Simulation summary

compound & symmetry & system & theory & remark & result & measured \\
\hline
tetragonal Sr$_4$As$_2$O & I4/mmm, #139 & Te-for-As substitution, on 1 of 10 sublattice sites & r2SCAN & - & a-axis lattice constant 4.871 Å; c-axis lattice parameter 16.42 Å; average bond length at the dopant site (9 nearest neighbors) 3.492 Å; lattice volume change on a per-atom basis 0.930 % & - \\
hexagonal GdCo$_5$ & P6/mmm, #191 & Lu-for-Gd substitution, on 1 of 6 sublattice sites & PBEsol & not the ground state & a-axis lattice constant 4.834 Å; c-axis lattice parameter 3.903 Å; average bond length at the dopant site (18 nearest neighbors) 2.971 Å; lattice volume change on a per-atom basis -0.477 % & - \\
trigonal TiMoC & P3m1, #156 & - & PBEsol & - & a-axis lattice constant 2.985 Å; c-axis lattice parameter 4.774 Å & - \\
tetragonal TaCo$_2$Al & P4/mmm, #123 & Cu-for-Co substitution, x_Cu = 25% & PBEsol & - & a-axis lattice constant 2.783 Å; c-axis lattice parameter 6.582 Å; average bond length at the dopant site (13 nearest neighbors) 2.684 Å; lattice volume change on a per-atom basis 2.177 % & - \\
MoH & P42/mmc & F substituting for H, 12.5% F & PBE & - & a-axis lattice constant 3.032 Å; c-axis lattice parameter 4.413 Å; average bond length at the dopant site (4 nearest neighbors) 2.087 Å; lattice volume change on a per-atom basis 6.682 % & - \\
orthorhombic silicon diselenide & Ibam, #72 & - & PBE+D3(BJ) & - & a-axis lattice constant 5.848 Å; cell length b 9.428 Å; c-axis lattice parameter 5.840 Å; crystal density 3.837 g/cm3; ⟨d$_{NN}$⟩ 2.298 Å; Se–neighbour distance averaged over the 2 closest atoms 2.298 Å & a = 6.003 Å (quoted from Pearson's Handbook, on the paper's own axes), density = 3.65 g/cm³ \\
Sc3PO7 & R3m & F substituting for O (4-fold site), 3.57% F & PBEsol & - & a-axis lattice constant 8.319 Å; c-axis lattice parameter 7.233 Å; mean shortest interatomic distance from the doping site 1.695 Å; lattice volume change on a per-atom basis 1.159 % & - \\
monoclinic YSc$_6$AlN$_8$ & C2/m, #12 & - & PBE & - & a-axis lattice constant 10.12 Å; cell length b 4.566 Å; c-axis lattice parameter 8.979 Å & - \\
B$_2$PN & - & isolated sheet & PBEsol & - & a-axis lattice constant 2.853 Å; ⟨d$_{NN}$⟩ 1.558 Å; thickness d from the bottommost to the topmost atom 0.000 Å; N–neighbour distance averaged over the 3 closest atoms 1.516 Å; P–neighbour distance averaged over the 3 closest atoms 1.806 Å & - \\
tetragonal ZrTiPd$_2$Sn$_2$ & P$\bar{4}$m2, #115 & - & PBEsol & - & a-axis lattice constant 4.401 Å; c-axis lattice parameter 6.227 Å & - \\
trigonal InGa$_2$As$_3$ & P3m1, #156 & - & r2SCAN & - & a-axis lattice constant 4.096 Å; c-axis lattice parameter 20.34 Å & - \\
hexagonal sodium antimonide & P6$_3$/mmc, #194 & - & PBEsol & - & a-axis lattice constant 5.308 Å; c-axis lattice parameter 9.440 Å; crystal density 2.751 g/cm3; ⟨d$_{NN}$⟩ 3.102 Å; Na–neighbour distance averaged over the 9 closest atoms 3.359 Å & a = 5.36, c = 9.5 Å (α, hexagonal), density = 2.67 g/cm³ (hexagonal, calculated density) \\